{"formula": "W2Zr2S5Se3", "sg": "P3m1", "xc": "GFN1-xTB (tight binding)", "remark": "doubtful: it relaxed to a cell whose proportions differ from the given one's by over 8%", "C33 [GPa]": 80.65, "C44 [GPa]": 7.33}
{"formula": "CdS", "sg": "P6_3mc, no. 186", "case": "on the lattice of CdSe", "experiment": "unstrained CdS (P63mc): C33 = 93.8 GPa, transverse speed of sound = 1.8 km/s (300 K); unstrained CdS (hexagonal, P63mc): C44 = 14.3 GPa (single crystal), Poisson's ratio = 0.38 (293 K, polycrystal average from single-crystal data); unstrained CdS (wurtzite, P63mc): longitudinal speed of sound = 4.24 km/s, Debye temperature = 219.32 K (from elastic constants)", "xc": "PBE", "C33 [GPa]": 57.47, "C44 [GPa]": 16.43, "VRH Poisson's ratio": 0.227, "polycrystalline P-wave velocity [km s⁻¹]": 3.584, "aggregate shear-wave velocity VS [km s⁻¹]": 2.129, "Debye temperature ΘD from the average sound velocity [K]": 226.9}
{"formula": "SrBa2F6", "sg": "P-3m1", "xc": "PBEsol", "C33 [GPa]": 102.4, "C44 [GPa]": 28.70, "VRH Poisson's ratio": 0.315, "polycrystalline P-wave velocity [km s⁻¹]": 4.562, "aggregate shear-wave velocity VS [km s⁻¹]": 2.371, "Debye temperature ΘD from the average sound velocity [K]": 300.6}
{"formula": "ordered Cd0.5Zn0.5Te", "sg": "P3m1, no. 156", "xc": "r²SCAN", "C33 [GPa]": 87.88, "C44 [GPa]": 15.41, "VRH Poisson's ratio": 0.317, "polycrystalline P-wave velocity [km s⁻¹]": 3.464, "aggregate shear-wave velocity VS [km s⁻¹]": 1.792, "Debye temperature ΘD from the average sound velocity [K]": 189.0}
{"formula": "wurtzite SiGe", "sg": "P63mc", "case": "started as wurtzite", "xc": "PBE", "C33 [GPa]": 178.0, "C44 [GPa]": 44.17, "relative energy vs. the P63mc polymorph [meV/atom]": 2.61}
{"formula": "KLaSn2O6", "sg": "P4/mmm, no. 123", "xc": "r²SCAN", "C33 [GPa]": 319.0, "C44 [GPa]": 86.16, "VRH Poisson's ratio": 0.261, "polycrystalline P-wave velocity [km s⁻¹]": 6.818, "aggregate shear-wave velocity VS [km s⁻¹]": 3.878, "Debye temperature ΘD from the average sound velocity [K]": 540.6}
{"formula": "Pb3S2Se", "sg": "P-3m1, no. 164", "xc": "LDA", "C33 [GPa]": 88.23, "C44 [GPa]": 55.23, "VRH Poisson's ratio": 0.266, "polycrystalline P-wave velocity [km s⁻¹]": 3.673, "aggregate shear-wave velocity VS [km s⁻¹]": 2.073, "Debye temperature ΘD from the average sound velocity [K]": 230.8}
{"formula": "wurtzite CdTe", "experiment": "CdTe (F-43m): Poisson's ratio = 0.4, Debye temperature = 158 K (from elastic constants, from measured elastic constants); CdTe (zincblende, F-43m): longitudinal speed of sound = 3.4 km/s (300 K), transverse speed of sound = 1.7 km/s (300 K)", "xc": "LDA", "C33 [GPa]": 77.15, "C44 [GPa]": 12.40, "VRH Poisson's ratio": 0.352, "polycrystalline P-wave velocity [km s⁻¹]": 3.302, "aggregate shear-wave velocity VS [km s⁻¹]": 1.579, "Debye temperature ΘD from the average sound velocity [K]": 163.8}
{"formula": "B2NP", "sg": "P3m1, no. 156", "xc": "LDA", "C33 [GPa]": 684.1, "C44 [GPa]": 177.6}
{"formula": "YAl2N3", "sg": "P-3m1, no. 164", "xc": "PBE", "C33 [GPa]": 475.7, "C44 [GPa]": 118.9, "VRH Poisson's ratio": 0.258, "polycrystalline P-wave velocity [km s⁻¹]": 8.532, "aggregate shear-wave velocity VS [km s⁻¹]": 4.870, "Debye temperature ΘD from the average sound velocity [K]": 735.5}
{"formula": "ordered In0.5Ga0.5S", "sg": "P6_3mc, no. 186", "case": "on the lattice of InGaSe2", "xc": "PBE+D3(BJ)", "C33 [GPa]": 6.47, "C44 [GPa]": 5.19}
{"formula": "TaS4", "sg": "P4/mcc, no. 124", "xc": "r²SCAN", "C33 [GPa]": 188.5, "C44 [GPa]": 44.91, "VRH Poisson's ratio": 0.204, "polycrystalline P-wave velocity [km s⁻¹]": 5.355, "aggregate shear-wave velocity VS [km s⁻¹]": 3.265, "Debye temperature ΘD from the average sound velocity [K]": 403.9}
{"formula": "ZrSSe", "sg": "P3m1, no. 156", "xc": "rev-vdW-DF2", "C33 [GPa]": 39.70, "C44 [GPa]": 11.48}
{"formula": "Ag3AuCl4", "sg": "I4/mmm, no. 139", "xc": "GFN1-xTB (tight binding)", "remark": "doubtful: it relaxed to a cell whose proportions differ from the given one's by over 8%", "C33 [GPa]": 92.70, "C44 [GPa]": 2.63, "VRH Poisson's ratio": 0.448, "polycrystalline P-wave velocity [km s⁻¹]": 3.438, "aggregate shear-wave velocity VS [km s⁻¹]": 1.051, "Debye temperature ΘD from the average sound velocity [K]": 127.7}
{"formula": "GeS", "sg": "R3m, no. 160", "xc": "PBE", "C33 [GPa]": 35.21, "C44 [GPa]": 36.44, "VRH Poisson's ratio": 0.207, "polycrystalline P-wave velocity [km s⁻¹]": 4.252, "aggregate shear-wave velocity VS [km s⁻¹]": 2.584, "Debye temperature ΘD from the average sound velocity [K]": 308.9}
{"formula": "AgCdN", "sg": "P-6m2, no. 187", "xc": "PBEsol", "C33 [GPa]": 260.5, "C44 [GPa]": 14.58}
{"formula": "ScAl3O6", "sg": "R-3, no. 148", "case": "on the lattice of GaAl3O6", "xc": "PBEsol", "C33 [GPa]": 356.9, "C44 [GPa]": 102.7}
{"formula": "TlGaS2", "sg": "P-6m2", "xc": "PBE+D3(BJ)", "C33 [GPa]": 39.12, "C44 [GPa]": 9.05, "VRH Poisson's ratio": 0.269}
{"formula": "Sr2AlTaO6", "sg": "P4/mmm, no. 123", "xc": "PBEsol", "C33 [GPa]": 294.5, "C44 [GPa]": 112.6, "VRH Poisson's ratio": 0.232, "polycrystalline P-wave velocity [km s⁻¹]": 7.157, "aggregate shear-wave velocity VS [km s⁻¹]": 4.228, "Debye temperature ΘD from the average sound velocity [K]": 609.1}
{"formula": "ZnO", "sg": "P4_2/mnm, no. 136", "experiment": "ZnO (P63mc): longitudinal speed of sound = 6.37 km/s (303 K), Debye temperature = 419 K (298 K, from elastic constants, sound velocities); ZnO (ZnO structure, P63mc): transverse speed of sound = 2.8 km/s (polycrystal); ZnO (wurtzite, P63mc): Poisson's ratio = 0.353 (Voigt average from measured single-crystal stiffnesses)", "xc": "PBEsol", "C33 [GPa]": 231.4, "C44 [GPa]": 31.14, "VRH Poisson's ratio": 0.387, "polycrystalline P-wave velocity [km s⁻¹]": 5.681, "aggregate shear-wave velocity VS [km s⁻¹]": 2.439, "Debye temperature ΘD from the average sound velocity [K]": 354.5}
{"formula": "NbWMo2S8", "sg": "P3m1, no. 156", "xc": "GFN1-xTB (tight binding)", "C33 [GPa]": 89.73, "C44 [GPa]": 4.44}
{"formula": "K3Cl2Br", "sg": "I4/mmm, no. 139", "xc": "PBEsol", "C33 [GPa]": 40.90, "C44 [GPa]": 5.89, "VRH Poisson's ratio": 0.272, "polycrystalline P-wave velocity [km s⁻¹]": 3.572, "aggregate shear-wave velocity VS [km s⁻¹]": 2.001, "Debye temperature ΘD from the average sound velocity [K]": 208.8}
{"formula": "KLaNb2O6", "sg": "P4/mmm, no. 123", "xc": "PBE", "C33 [GPa]": 378.4, "C44 [GPa]": 64.15, "VRH Poisson's ratio": 0.296, "polycrystalline P-wave velocity [km s⁻¹]": 7.114, "aggregate shear-wave velocity VS [km s⁻¹]": 3.830, "Debye temperature ΘD from the average sound velocity [K]": 536.7}
{"formula": "AlN", "experiment": "C33 = 395 GPa (hexagonal, single crystal, 298 K), C44 = 118 GPa", "xc": "RPBE+D3", "C33 [GPa]": 366.8, "C44 [GPa]": 111.2}